Calculated properties

Ge5C3 (P-43m) was studied in LDA, where its bulk modulus B0 equals 147 GPa.
Within GGA-PBE, TiGeO4 (Cmmm) is found to have a bulk modulus B0 of 201 GPa.
HfWCGe (R3m) was studied in MACE-MPA-0 (machine-learned potential), where its bulk modulus B0 equals 162 GPa.
zirconium nitride (Fm-3m) (at the lattice parameters of TiN) was studied in CHGNet 0.3.0 (machine-learned potential), where its bulk modulus B0 equals 850 GPa. Experiment gives unstrained ZrN (cubic rocksalt, Fm-3m) a bulk modulus of 249 GPa.
ordered PbS0.2Se0.8 (I4/mmm) was studied in GFN1-xTB (tight binding), where its bulk modulus B0 equals 99 GPa.
SrHfO3 (Pm-3m) (on the lattice of SrTiO3) was studied in LDA, where its bulk modulus B0 equals 358 GPa.
Within EAM (force field), Co2NiCu (I4/mmm) is found to have a bulk modulus B0 of 168 GPa.
Within PET-OMat-S+D3(BJ) (machine-learned potential), Hf3Si3P8 (C2) is found to have a bulk modulus B0 of 77 GPa.
HfGe2SiO8 (Pm) was studied in MACE-MPA-0 (machine-learned potential), where its bulk modulus B0 equals 217 GPa.
Within GGA-PBE, Cd4SSeTe2 (Pm) is found to have a bulk modulus B0 of 41 GPa.
scandium aluminate (R3c) was studied in GGA-PBEsol, where its bulk modulus B0 equals 189 GPa. Experimentally, ScAlO3 (GdFeO3-type perovskite, Pnma) has a bulk modulus of 218 GPa (isothermal, from high-pressure compression).
Within MEAM (force field), Fe3Co2Ni (P4/mmm) is found to have a bulk modulus B0 of 201 GPa.
Within MACE-MPA-0 (machine-learned potential), YGe2NbO8 (I-4) is found to have a bulk modulus B0 of 184 GPa.
AlNiCu (P3m1) was studied in SevenNet-0 (machine-learned potential), where its bulk modulus B0 equals 146 GPa.
Within rev-vdW-DF2, rock-salt germanium selenide (Fm-3m) is found to have a bulk modulus B0 of 58 GPa. As measured, GeSe (Pnma) has a bulk modulus of 37.9 GPa.
Ga2Al4NAs5 (P3m1) was studied in GFN1-xTB (tight binding), where its bulk modulus B0 equals 68 GPa.